[PBEsol] Sr4Au2N in I4/mmm, tetragonal: elastic modulus C33 = 69.60 GPa, elastic modulus C44 = 12.81 GPa, νH = 0.307, longitudinal wave velocity of the polycrystalline aggregate = 3.186 km s⁻¹, polycrystalline transverse sound velocity = 1.682 km s⁻¹, Debye temperature (elastic) = 183.2 K
[N12] K2PtS2 in Cmc21: atomic volume = 24.5 Å³ per atom; vs experiment: K2PtS2 (Immm): volume 23.82 Å³/atom (diffraction)
[r2SCAN-L] NbRu in Cmmm: atomic volume = 15.9 Å³ per atom; vs experiment: NbRu (P4/mmm): volume 15.21 Å³/atom (diffraction)
[PET-MAD-S 1.6 (machine-learned potential)] NaAgSe in P6_3/mmc, hexagonal: E_form = -0.71 eV/atom
[PET-MAD-S 1.6 (machine-learned potential)] Ca4OS3 in Pmn2_1, orthorhombic, shear strain of +3.6% between the [100] and [010] directions: total energy per atom referenced to zero strain = 0.457 meV per atom, shear stress τ = 0.143 GPa
[HSE06] YPtNi in Imma, orthorhombic: E_form = -0.88 eV/atom
[PET-OMat-S (machine-learned potential)] AgCuCdSnSe2S2 in P1, triclinic: isotropic shear modulus μ (Hill approximation) = 17.54 GPa, Hill-averaged Young's modulus = 47.24 GPa, maximum zone-centre phonon frequency ω_max of the modelled cell = 287.9 cm^-1, alloy formation enthalpy from the I-4 parent compounds AgCuCdSnSe4 and AgCuCdSnS4 = 1.602 meV per atom, νH = 0.347, longitudinal wave velocity of the polycrystalline aggregate = 3.806 km s⁻¹
[HSE06] Hg2Zn3S4Se in R3m: calculated smallest direct gap = 0.657 eV
[PBEsol] Ti2TaAl5 in I4/mmm, tetragonal (remark: without LO-TO splitting): highest phonon wavenumber at q = 0 (without LO–TO splitting) = 341 cm^-1
[r²SCAN] MgLaAg2 in R-3m, rhombohedral: bulk modulus B = 56 GPa
[HSE06+D3] LiC2N3 in Cmcm, orthorhombic: calculated smallest direct gap = 5.635 eV
[PBEsol] In3GaN2As2 in Cm, monoclinic, -0.5% biaxial strain parallel to (010) (remark: without LO-TO splitting): highest phonon wavenumber at q = 0 (without LO–TO splitting) = 539 cm^-1
[TPSS] Mn2CoZn in P4mm, tetragonal: DOS within ~0.2 eV of EF = 1.162 states/eV per atom, mean carrier speed at the Fermi energy = 1.630 10⁵ m/s, near-EF spin polarization = -2.83 %, highest spin magnetic moment among all atomic sites = 3.341 Bohr magnetons
[r²SCAN] Y2AgP2O in C2/m, monoclinic: E_form = -1.84 eV/atom
[r²SCAN] VRh3 in Pm-3m: a = 3.774 angstrom, density ρ = 11.11 g/cc, average nearest-neighbor distance = 2.668 angstrom, distance from vanadium to the closest atom in its first coordination shell = 2.668 angstrom, longest V–X distance (X = first-shell neighbor) = 2.668 angstrom; vs experiment: a = 3.795 Å (L1_2)
[vdW-DF3-opt1] FeGa2Si in P6_3/mmc, hexagonal: atomic volume = 13.6 Å³ per atom
[PET-MAD-S 1.6 (machine-learned potential)] Sn2Sb3As3 in Fmm2, orthorhombic: atomic volume = 26.6 Å³ per atom
[PBEsol] MgAs2 in I4_122, tetragonal, shear strain of +1.8% between the [110] and [001] directions: total energy per atom referenced to zero strain = 0.537 meV per atom, shear stress τ = 0.405 GPa
[HSE06] tungsten(VI) oxide (WO3) in Pbcm, orthorhombic: calculated smallest direct gap = 2.698 eV; vs experiment: WO3 (P21/c): smallest direct gap 3.5 eV (direct optical gap, photoelectrochemical)
[PBEsol] LiIrO2 in R-3m, rhombohedral: hole effective mass mh* harmonically averaged over directions = 1.922 m₀, isotropic shear modulus μ (Hill approximation) = 33.04 GPa, Hill-averaged Young's modulus = 91.06 GPa, elastic modulus C11 = 273.3 GPa, elastic modulus C12 = 133.7 GPa
[HISS] Cu2CdIn2Se3S2 in Cm, monoclinic: atomic volume = 23.9 Å³ per atom
[r2SCAN+SOC] SnPb2S2I2 in C2/m, monoclinic: effective mass of electrons = 0.36 m₀
[r²SCAN] Zn3HgTe4 in R3m: calculated E_gap = 0.80 eV
[PBEsol] TiTa2C3 in Immm, orthorhombic: lowest Γ-point phonon frequency excluding acoustic modes (imaginary reported as negative) = 145.4 cm^-1
[r²SCAN] manganese aluminum germanide (MnAlGe) in I4mm, tetragonal: lowest Γ-point phonon frequency excluding acoustic modes (imaginary reported as negative) = 226.9 cm^-1
[PET-OMat-S (machine-learned potential)] HfPdGe in P-6m2: elastic modulus C44 = 60.65 GPa, νH = 0.295, longitudinal wave velocity of the polycrystalline aggregate = 4.461 km s⁻¹, polycrystalline transverse sound velocity = 2.405 km s⁻¹, Debye temperature (elastic) = 310.0 K
[r2SCAN+D4] lithium cesium sulfate (CsLiSO4) in F-43m, cubic: effective mass of electrons = 0.60 m₀
[rVV10] C2BiO3 in C2/m, -0.8% biaxial strain in the (100) plane: total energy per atom referenced to zero strain = 0.749 meV per atom, mean in-plane stress σ∥ (positive = tensile) = -1.063 GPa
[rVV10] Sc3BrCl2I6 in Cm, monoclinic: effective mass of electrons = 3.04 m₀
[PET-OMAD-S (machine-learned potential)] ZrPtIn in F-43m, cubic: atomic volume = 21.5 Å³ per atom
[PBEsol] V2AsC MAX phase: electrical resistivity at 300 K = 28.0 μΩ·cm; vs experiment: resistivity 64 μΩ cm (211 MAX phase, 300 K)
[r2SCAN+D3(BJ)-ATM] In2Ge2O7 in Fd-3m: E_form = -1.88 eV/atom